GdRh$_{3}$B$_{2}$ (P6/mmm, No. 191)
functional: DFT-r2SCAN
mass per unit volume: 10.26 g/cm^3
signed distance to the hull of all other phases (positive above): 2 meV/atom
cohesion energy: 6.20 eV atom⁻¹
Fermi-level density of states: 0.50 per eV per atom

CaMgVN$_{3}$ (Cc, No. 9)
functional: DFT-r2SCAN
magnetic moment per atom: 0.00 μB per atom

CsGaBr$_{3}$ (Fm-3m, No. 225)
functional: DFT-HSE06
calculated direct gap E$_{g}$^dir: 1.98 eV

ScNiC$_{2}$ (Amm2, No. 38)
functional: DFT-r2SCAN
mass per unit volume: 5.01 g/cm^3
signed distance to the hull of all other phases (positive above): -14 meV/atom
cohesion energy: 6.37 eV atom⁻¹
Fermi-level density of states: 0.29 per eV per atom

Cd2AuGaO4 (P-3m1)
functional: DFT-r2SCAN
magnetic moment per atom: 0.02 μB per atom

TlMn$_{2}$F$_{5}$ (Imm2, No. 44)
functional: r²SCAN+U
volume per atom: 16.8 Å^3/atom

Gd$_{2}$SBr$_{2}$ (R-3m, No. 166)
functional: r²SCAN+rVV10
ΔH$_{f}$: -2.12 eV atom⁻¹

Lu(IO$_{3}$)(SO$_{4}$) (P-1, No. 2)
functional: r²SCAN+rVV10
calculated direct gap E$_{g}$^dir: 4.44 eV

BaSrAgSb (F-43m, No. 216)
functional: r²SCAN+rVV10
volume per atom: 33.0 Å^3/atom

NOBr (Pnma, No. 62)
functional: DFT-HSE06
calculated E$_{gap}$: 2.53 eV

CsMnF$_{4}$ (P4/n, No. 85)
functional: r²SCAN+rVV10
modulus of rigidity: 22 GPa
modulus of elasticity in tension: 56 GPa

Mg$_{2}$ScTaO$_{6}$ (R3, No. 146)
functional: DFT-r2SCAN
volume per atom: 11.0 Å^3/atom

monoclinic CuF2 (P21/c)
functional: DFT-r2SCAN
mass per unit volume: 4.90 g/cm^3
signed distance to the hull of all other phases (positive above): -197 meV/atom
cohesion energy: 3.72 eV atom⁻¹
measured: density = 4.85 g/cm³, cohesive energy = 3.55 eV per atom (heats of formation)

RuTc(PO$_{4}$)$_{3}$ (R-3, No. 148)
functional: DFT-r2SCAN
magnetic moment per atom: 0.00 μB per atom

K$_{2}$FeIO$_{6}$ (R-3m, No. 166)
functional: DFT-HSE06
volume per atom: 13.3 Å^3/atom

RbNaCu$_{2}$O$_{4}$ (Cmmm, No. 65)
functional: r²SCAN+rVV10
mass per unit volume: 3.93 g/cm^3
signed distance to the hull of all other phases (positive above): 54 meV/atom
cohesion energy: 3.82 eV atom⁻¹

K$_{2}$SbCl$_{6}$ (P-1, No. 2)
functional: HSEsol
magnetic moment per atom: 0.00 μB per atom

Cs$_{9}$Cr$_{7}$O$_{24}$ (R3, No. 146)
functional: r²SCAN+U
remark: the magnetic order is undecided
largest atom-resolved magnetic moment: 2.40 μ_B
volume magnetization μ$_{0M}$: 0.04 T
ferromagnetic stabilization energy relative to the lowest competing magnetic order: 0.0 meV per magnetic atom

Pb6As2S9 (P-3)
functional: DFT-r2SCAN
calculated direct gap E$_{g}$^dir: 1.30 eV

PaUTc2 (Fm-3m)
functional: DFT-PBE
ΔH$_{f}$: -0.02 eV atom⁻¹

Li3PS4 (P63mc)
functional: r²SCAN+rVV10
ΔH$_{f}$: -1.05 eV atom⁻¹

LiBa$_{2}$Ag$_{3}$S$_{4}$ (P-4m2, No. 115)
functional: r²SCAN+rVV10
magnetic moment per atom: 0.00 μB per atom

NiSe (R3m)
functional: DFT-PBE
modulus of rigidity: 45 GPa
modulus of elasticity in tension: 119 GPa

IrSeBr (Pnma, No. 62)
functional: DFT-r2SCAN
r2SCAN high-frequency relative permittivity: 13.35

K$_{2}$AuI (Fm-3m, No. 225)
functional: r²SCAN+rVV10
volume per atom: 33.8 Å^3/atom

monoclinic KBiP2S6 (Pc)
functional: DFT-HSE06
calculated E$_{gap}$: 2.19 eV
measured: KBiP2S6 (P21): band gap = 2.3 eV (powder, 295 K, UV-vis diffuse reflectance)

CsFe2Cl7 (P21)
functional: DFT-PBE
volume per atom: 37.9 Å^3/atom

RbLuHf$_{2}$O$_{6}$ (P-3m1, No. 164)
functional: DFT-HSE06
ΔH$_{f}$: -3.21 eV atom⁻¹

Tl3Mo2Cl9 (R3m)
functional: r²SCAN+rVV10
mass per unit volume: 5.25 g/cm^3
signed distance to the hull of all other phases (positive above): -35 meV/atom
cohesion energy: 3.49 eV atom⁻¹

Cs$_{3}$GeF$_{7}$ (Pm-3m, No. 221)
functional: r²SCAN+rVV10
ΔH$_{f}$: -3.01 eV atom⁻¹

NaVH$_{4}$ (P2$_{1}$/m, No. 11)
functional: DFT-r2SCAN
remark: the magnetic order is undecided
largest atom-resolved magnetic moment: 1.33 μ_B
volume magnetization μ$_{0M}$: 0.49 T
modulus of the electron spin polarization P(E$_{F}$): 100 %
ferromagnetic stabilization energy relative to the lowest competing magnetic order: 0.0 meV per magnetic atom

CsNi$_{2}$As$_{2}$ (C2/c, No. 15)
functional: DFT-r2SCAN
ΔH$_{f}$: -0.47 eV atom⁻¹